crystal & space group & system & method & remark & result & measured \\
\hline
CaIrB & P-6m2 & - & N12 & - & density of states within about 0.2 eV of the Fermi energy 0.359 states/eV per atom; mean Fermi velocity ⟨vF⟩ 5.649 10⁵ m/s; Hill shear modulus 39.90 GPa; Young's modulus E in the Hill approximation 107.9 GPa; elastic modulus C11 232.3 GPa; elastic modulus C12 168.1 GPa & - \\
L12 VPd3 & - & - & MEAM (force field) & not the ground state; without LO-TO splitting & highest optical phonon frequency at Γ 256 1/cm & - \\
MgAl2B6 & R-3m & - & PBEsol & - & volume per atom 8.7 A^3/atom & - \\
CdGa4Sb4Te & R3m & - & PBEsol & - & formation enthalpy -0.15 eV atom⁻¹ & - \\
K2CdSiS4 & C2 & - & DD-RSH-CAM & - & calculated Eg^dir 4.864 eV & - \\
CsNa4CuO2Se & P4/mmm & - & MACE-MPA-0 (machine-learned potential) & - & minimum optical phonon frequency ω_min at the Γ point (imaginary modes negative) 34.29 1/cm & - \\
Cr3Co4Ge2 & P-3m1 & - & PBEsol+SOC & - & density of states within about 0.2 eV of the Fermi energy 0.917 states/eV per atom; maximum atom-resolved spin moment 2.161 μ_B; maximum magnitude of the site-projected orbital moment 0.042 μ_B & - \\
Ti3Cu4 & I4/mmm & +1% uniaxial deformation along [001] & PBEsol & - & density of states within about 0.2 eV of the Fermi energy 0.533 states/eV per atom; spin polarization ratio near the Fermi energy 2.63 %; maximum atom-resolved spin moment 0.263 μ_B; strain energy per atom 0.649 meV atom⁻¹; uniaxial stress (+ tensile, − compressive) 1.420 GPa & unstrained Ti3Cu4 (I4/mmm): ordered moment 0.17 μB (single crystal, for Ti, 5 K, single-crystal neutron diffraction) \\
1T-palladium diselenide & - & at 1 GPa & LDA & - & density of states within about 0.2 eV of the Fermi energy 0.415 states/eV per atom; mean Fermi velocity ⟨vF⟩ 5.658 10⁵ m/s & - \\
ScCdNi4 & F-43m & -1% uniaxial strain along [001] & MACE-MPA-0 (machine-learned potential) & - & volume per atom 13.6 A^3/atom & - \\
Y3Ru2Cd & P4/mmm & cell parameters taken from Y3Ru2In & r²SCAN & - & electron-phonon resistivity at 300 K 15.5 micro-ohm cm & - \\
CdHe2TiF6 & Fm-3m & - & HSE06+BSE & - & ground-state direct-exciton binding energy 3.345 eV; first bright exciton energy EX 4.503 eV; n at 589 nm including e–h interaction 1.633 & - \\
InGa2SbAs4 & Pmm2 & cell parameters taken from InGa2AlAs4 & HSE06 & - & calculated bandgap energy 0.00 eV & - \\
Pd2InGa & P4/mmm & - & r²SCAN & - & volume per atom 16.0 A^3/atom & - \\
TaIrGe & F-43m & - & AM05 & - & electron effective mass m* 0.26 m₀ & - \\
Cs2FeCdC6N6 & Fm-3m & at 8 GPa & PET-MAD-S 1.6 (machine-learned potential) & - & volume per atom 17.1 A^3/atom & - \\